orthorhombic PtSi (space group Cmcm)
functional: DFT-r2SCAN
near-Fermi-level density of states (DOS, window half-width ≈ 0.2 eV): 0.293 states/eV per atom
mean Fermi speed: 5.527 10⁵ m/s
polarization-averaged intraband plasma energy: 4.202 eV
orientationally averaged ρλ figure of merit: 20.68 10⁻¹⁶ Ω m²
measured: PtSi (Pnma): plasma energy 3.69 eV (film, IR ellipsometry)

monoclinic WZr5 (space group C2/m), at the lattice parameters of Ta5W
functional: DFT-r2SCAN
lowest zone-center optical phonon frequency (negative if imaginary): 26.97 cm⁻¹

monoclinic Ga3BAsBi3 (space group Cm)
functional: LAK
near-Fermi-level density of states (DOS, window half-width ≈ 0.4 eV): 0.049 states/eV per atom

tetragonal Ga2BAs3 (space group I-4m2)
functional: PBEsol on HSE06 bands + SOC
electron mobility (directional average, 300 K): 208.6 cm²/(V s)
basal-plane component of the electron mobility tensor at 300 K: 299.1 cm²/(V s)
c-axis electron mobility at 300 K: 27.66 cm²/(V s)
300 K electron mobility averaged within the strain plane: 299.1 cm²/(V s)
out-of-plane electron mobility at 300 K under in-plane strain: 27.66 cm²/(V s)
orientation-averaged mobility of holes at 300 K: 1192 cm²/(V s)

NbS2 (space group R-3m), -1.5% biaxial strain in the (0001) plane
functional: r²SCAN+D3(BJ)
near-Fermi-level density of states (DOS, window half-width ≈ 0.2 eV): 0.556 states/eV per atom
mean Fermi speed: 4.664 10⁵ m/s
energy difference ΔE with respect to the unstrained lattice: 5.353 meV/atom
average in-plane stress (tensile positive): -2.985 GPa

hexagonal Ru7Mo (space group P-6m2)
functional: WC
near-Fermi-level density of states (DOS, window half-width ≈ 0.2 eV): 0.881 states/eV per atom

rhombohedral Ga2Zn3Se6 (space group R3), uniaxial [0001] strain of +1%
functional: DFT-r2SCAN
cell length a: 6.853 Å
c-axis length: 19.55 Å
density: 5.071 g/cm^3
mean distance to the closest neighbouring atom: 2.411 Å
minimum first-shell coordination distance d_min of Se: 2.372 Å
longest center-to-vertex distance in the Se coordination polyhedron: 2.518 Å

rhombohedral OsThH6 (space group R-3m)
functional: PBEsol+SOC
remark: doubtful
harmonic average of the effective mass of holes over crystal directions: 2.273 mₑ